DFT results

Pt2Al3 (P-3m1, trigonal) by HSE06+D3 -> atomic volume 15.3 Å^3/atom
TbVO4 (I41/amd) by r2SCAN+D3 -> atomic volume 13.3 Å^3/atom [observed: volume 13.44 Å³/atom (diffraction)]
copper diphosphide (P2_1/c, monoclinic) by vdW-DF-cx -> atomic volume 15.8 Å^3/atom [observed: volume 16.14 Å³/atom (diffraction)]
HoMnO3 (P63cm) by B3LYP -> atomic volume 12.5 Å^3/atom [observed: volume 12.43 Å³/atom (diffraction)]
BaCu2GeS4 (P3_121, trigonal) by rev-vdW-DF2 -> atomic volume 21.7 Å^3/atom [observed: BaCu2GeS4 (P31): volume 21.65 Å³/atom (diffraction)]
anatase titanium(IV) oxide (I4_1/amd, tetragonal) by PBE0 -> atomic volume 11.3 Å^3/atom [observed: volume 11.36 Å³/atom (diffraction)]
SnNb2O6 (C2/c) by PBE0 -> atomic volume 13.0 Å^3/atom [observed: volume 12.87 Å³/atom (diffraction)]
rock-salt ytterbium(II) selenide (Fm-3m, cubic) by BLYP -> atomic volume 27.0 Å^3/atom [observed: volume 22.67 Å³/atom (diffraction)]
Sm2Ti2O5S2 (I4/mmm, tetragonal) by optB86b-vdW -> atomic volume 15.3 Å^3/atom [observed: volume 15.22 Å³/atom (diffraction)]
cubic double perovskite barium magnesium tungstate by PBE -> atomic volume 13.7 Å^3/atom [observed: volume 13.32 Å³/atom (diffraction)]
C (Fd-3m) by revPBE -> atomic volume 5.8 Å^3/atom [observed: volume 5.67 Å³/atom (diffraction)]
Pd2Si (P-62m) by HSE06+D3 -> atomic volume 13.4 Å^3/atom [observed: volume 13.94 Å³/atom (diffraction)]
rubidium-intercalated graphite (RbC8) by BLYP -> atomic volume 14.3 Å^3/atom
alpha-MoSi2 (I4/mmm) by LDA -> atomic volume 13.1 Å^3/atom [observed: volume 13.42 Å³/atom (diffraction)]
B2 TmZn by RPBE -> atomic volume 22.7 Å^3/atom [observed: volume 21.70 Å³/atom (diffraction)]
IrSn2 (Fm-3m, cubic) by rev-vdW-DF2 -> atomic volume 21.9 Å^3/atom [observed: volume 21.22 Å³/atom (diffraction)]